Simulation summary

* Ca2CuSi3 (space group Fmmm): r2SCAN volume 20 Å3/atom
* LTO lanthanum copper oxide: r²SCAN+rVV10 volume 13 Å3/atom [observed: volume = 13.58 Å³/atom (diffraction)]